{"formula": "Hf₂SSe₃", "sg": "P3m1", "xc": "PET-MAD-S 1.6+D3(BJ) (machine-learned potential)", "average volume per atom [Å3/atom]": 24.3}
{"formula": "wurtzite zinc(II) selenide", "sg": "P6₃mc", "xc": "DFT-PBE", "average volume per atom [Å3/atom]": 23.6, "lab value": "volume = 22.39 Å³/atom (diffraction)"}